Simulation summary

Mg4SeTe3 (R3m); DSH; computed band gap 3.5 eV
ordered Mg0.2Zn0.8Se (I-4m2); hybrid DFT (HSE06); computed band gap 2.6 eV
Au2Ti (I4/mmm), (100) biaxial strain, ε = -1.2%; mBEEF; computed band gap 0.0 eV
AlLi2BS4 (I-4); DFT (PBEsol); computed band gap 2.9 eV
cubic ZnKF3; hybrid DFT (HSE06); computed band gap 6.4 eV
Mn3CoB2 (Fmm2), lattice parameters set to PdMn3B2 values; optB86b-vdW; computed band gap 0.0 eV
In2Ba3O6 (I4/mmm); DFT (PBEsol); computed band gap 1.0 eV; vs expt.: band gap 2.8 eV (tetragonal, powder)
ordered Sr0.5Ca0.5O (P4/mmm); MN12-SX; computed band gap 4.9 eV
ZrAgInSn (Pmmm); DFT (PBEsol); computed band gap 0.0 eV
In2SiO (I-42d); hybrid DFT (HSE06); computed band gap 0.0 eV
PbAg3Ba (Fmm2); DFT (r2SCAN); computed band gap 0.0 eV
ordered Hg0.5Zn0.5O (I-42d); DFT-LDA; computed band gap 0.0 eV